* NbSeTe, sheet, -1% biaxial strain in its plane: r2SCAN calculated energy gap 0.00 eV
* TaTiN2 (Imm2), on the lattice of TaVN2: PBEsol mean density of states in a window of roughly ±0.2 eV centred on E$_{F}$ 0.625 states/eV per atom, Fermi velocity averaged over the Fermi surface 2.695 10⁵ m/s
* Zn$_{2}$HgCdS$_{4}$ (Cm): r2SCAN hole effective mass m$_{h}$* harmonically averaged over directions 0.392 m₀
* Cu$_{3}$Ni$_{2}$ (C2/m), -0.75% biaxial strain in the (100) plane: PBEsol (remark: doubtful) mean density of states in a window of roughly ±0.2 eV centred on E$_{F}$ 0.713 states/eV per atom
* ZrNiGe2Si2 (C2): PET-OMat-S (machine-learned potential) lowest zone-center optical phonon frequency (negative if imaginary) -44.77 cm-1
* Ta3Hf2C5 (I4/mmm): PET-MAD-S 1.6 (machine-learned potential) elastic modulus C$_{44}$ 106.7 GPa, Poisson's ratio from the Hill-averaged bulk and shear moduli 0.238, polycrystalline longitudinal sound velocity 5.702 km/s, transverse elastic wave velocity in the polycrystal 3.342 km/s, Debye temperature Θ$_{D}$ from the average sound velocity 487.2 K
* ordered Si$_{0.5}$Ge$_{0.5}$ (Cm), +3% shear strain between [010] and [001]: GFN1-xTB (tight binding) E(ε) − E(0) 2.313 meV atom⁻¹, shear stress 1.066 GPa
* cubic BiLi$_{3}$ (Fm-3m): PET-OMat-S (machine-learned potential) bulk modulus 27 GPa
* WSe$_{2}$, two-dimensional structure, on the lattice of WS2: HSE06@PBE E$_{vac}$ − E$_{VBM}$ 5.14 eV
* ordered Ga$_{0.25}$In$_{0.75}$N (P-43m): r2SCANh calculated minimum direct energy gap 0.776 eV
* In2AlAs3 (P3m1): PBEsol crystal density 5.054 g/cm^3, average nearest-neighbor distance ⟨d$_{NN}$⟩ 2.542 angstrom, lattice parameter a 4.208 angstrom, c lattice constant 10.31 angstrom, mean bond length between the As site and its 4 nearest neighbours 2.579 angstrom
* chalcostibite CuSbS$_{2}$, +1.6% biaxial strain in the (001) plane: MACE-MPA-0+D3(BJ) (machine-learned potential) E(ε) − E(0) 2.501 meV atom⁻¹, direction-averaged in-plane stress σ$_{ip}$ (positive for tension) 1.224 GPa
* NiPdSi$_{2}$ (Pmc2$_{1}$), -1% biaxial strain in the (100) plane: PBE longest center-to-vertex distance in the Pd coordination polyhedron 2.802 angstrom, strain along the (100) plane normal 1.250 %
* Ni$_{5}$Pd$_{3}$ (Pm), +2.4% biaxial strain in the (001) plane, other dimensions held: PBEsol magnetic moment per atom 0.56 μB per atom
* PdPt3 (Pm-3m): r2SCAN formation enthalpy -0.03 eV/atom
* CoFe$_{3}$ (R-3m), +1% uniaxial strain along [11-20], other dimensions held: PBE Fermi velocity averaged over the Fermi surface 2.486 10⁵ m/s, max. atomic spin moment m$_{s}$ 1.779 μ_B, σ (uniaxial, tension positive) 2.858 GPa
* VMo2CrN4 (P-3m1): MACE-MPA-0 (machine-learned potential) bulk modulus 395 GPa
* W3Hf5Si6Ge2 (Pmm2), +1.2% uniaxial strain along [010]: PBEsol longest center-to-vertex distance in the Ge coordination polyhedron 3.188 angstrom, mean transverse normal strain -0.573 %
* V$_{4}$CuCaO$_{12}$ (P-1), +0.75% biaxial strain in the (001) plane: LDA magnetic moment per atom 0.00 μB per atom
* RuLa$_{2}$SbO$_{6}$ (Fm-3m), on the lattice of La2RuMnO6: LDA mean density of states in a window of roughly ±0.2 eV centred on E$_{F}$ 0.230 states/eV per atom
* Pt$_{3}$TiSi$_{4}$ (Pm), at 4.5 GPa: PET-OMAD-S (machine-learned potential) volume per atom 14.6 A^3/atom
* PbTaCSn (P3m1): rev-vdW-DF2 crystal density 10.16 g/cm^3, average nearest-neighbor distance ⟨d$_{NN}$⟩ 2.386 angstrom, lattice parameter a 3.354 angstrom, c lattice constant 26.13 angstrom, mean first-shell distance ⟨R⟩ for the Ta site 2.052 angstrom
* ordered Sn$_{0.5}$Si$_{0.5}$O$_{2}$ (Cmmm), -0.5% biaxial strain in the (001) plane: rigid-ion Morse (force field) E(ε) − E(0) 0.781 meV atom⁻¹, direction-averaged in-plane stress σ$_{ip}$ (positive for tension) -2.492 GPa
* WInO$_{3}$ (Pm-3m), +0.75% uniaxial strain along [001]: PBE calculated energy gap 0.00 eV
* Fe$_{3}$Mn (C2/m), +1% biaxial strain in the (001) plane: PBE (remark: doubtful) longest center-to-vertex distance in the Fe coordination polyhedron 2.544 angstrom, strain along the (001) plane normal -0.481 %
* orthorhombic perovskite RuSrO$_{3}$, +1.2% biaxial strain in the (100) plane: r2SCAN lattice parameter a 5.455 angstrom, unit cell dimension b 7.945 angstrom, c lattice constant 5.634 angstrom, crystal density 6.439 g/cm^3, average nearest-neighbor distance ⟨d$_{NN}$⟩ 2.090 angstrom, shortest Ru–X distance (X in the first shell) 1.983 angstrom [experiment: RuSrO3 (Pnma): a = 5.537, b = 7.852, c = 5.573 Å (300 K, neutron powder diffraction, on the paper's own axes); unstrained RuSrO3 (orthorhombic, Pnma): density 6.484 g/cm³]
* BiInNi$_{4}$ (P-6m2): r2SCAN mean density of states in a window of roughly ±0.2 eV centred on E$_{F}$ 0.691 states/eV per atom
* Pb3SSe2 (C2/m), +2.4% biaxial strain in the (001) plane: LDA volume per atom 26.8 A^3/atom
* W3Mo5N8 (Cm): PW91 (remark: doubtful: it includes the strain energy of another functional's geometry) formation enthalpy -0.37 eV/atom
* Al$_{2}$InScO$_{6}$ (P-3m1): PBE hole effective mass m$_{h}$* harmonically averaged over directions 1.553 m₀
* Si$_{2}$GeO$_{6}$ (C222), -2% biaxial strain in the (100) plane: GLLB-SC calculated minimum direct energy gap 8.260 eV
* ordered NbAs$_{0.75}$P$_{0.25}$ (P1), P1 order with 38% unlike pairs: r2SCAN formation enthalpy -0.87 eV/atom